Within DFT-PBEsol, tetragonal TaNb₁₄Rh [P4/mmm] is found to have a density of states within about 0.4 eV of the Fermi energy of 1.119 states/eV per atom.
Within v2-sregTM, the (112̄0) rhombohedral Ti₂InN surface [R3̄m] (9.2 Å slab) is found to have a density of states within about 0.2 eV of the Fermi energy of 0.565 states/eV per atom.
Within HISS, the (112̄0) rhombohedral Cs₃K₂AuAs₂ surface [R3̄m] (8.9 Å slab) is found to have a computed minimum vertical band gap of 0.633 eV.
In the lab, bulk MgSnN2 (alloy, Fm-3m) shows a band gap of 2.3 eV. Within DFT-PBEsol, the (110) surface of MgSnN2 [I-42d] (3.4 Å film) is found to have a computed minimum vertical band gap of 1.292 eV.
Within DFT-HSE06, the (100) tetragonal U₂Ru₂Sn surface [P4/mbm] (11.2 Å slab) (remark: doubtful: it includes the strain energy of another functional's geometry) is found to have a specific surface energy of 1.71 J m-2.
Within DFT-r2SCAN, the (112̄0) rhombohedral Fe₂CoNi surface [R3m] (4.9 Å slab) (remark: doubtful: the cells may differ in a second way, such as a distortion that only some of them made, so their differences needn't come from the stated change) is found to have a WF of 4.19 eV.
A gold-on-aluminum substitution (Au_Al) in L21 Co₂FeAl (1 of 8 replaced) was studied in DFT-r2SCAN, where its density of states within about 0.4 eV of the Fermi energy equals 0.347 states/eV per atom, its near-EF spin polarization equals -6.94 %, its net spin magnetization integrated over the cell equals 43.95 μ_B and its maximum site-projected spin moment equals 2.974 μ_B.
Within rev-vdW-DF2, Ba2NiGe [R3m] (remark: doubtful: it includes the strain energy of another functional's geometry) is found to have an enthalpy of formation of -0.40 eV atom⁻¹.
TiRh2Co [C2/m] was studied in PET-OMat-S (machine-learned potential), where its elastic stiffness coefficient c44 equals 147.8 GPa, its ν (Hill average) equals 0.263, its polycrystalline longitudinal sound velocity equals 5.869 km/s, its vt (polycrystal) equals 3.326 km/s and its Debye characteristic temperature from elastic data equals 463.6 K.
Within AM05, the neutral oxygen vacancy (V_O) (3-fold site) in orthorhombic caesium zirconate (Cs₂ZrO₃) [Cmcm] (36-atom host supercell, chemical potentials taken from the elemental phases) (remark: doubtful: it includes the strain energy of another functional's geometry) is found to have a ΔEf of 5.82 eV.
Within vdW-DF3-opt2, hexagonal aluminum diboride (AlB₂) [P6/mmm] is found to have an average volume per atom of 8.5 Å^3/atom.
rhombohedral NiCuSn₆ [R3̄] was studied in SevenNet-0 (machine-learned potential), where its enthalpy of formation equals -0.06 eV atom⁻¹.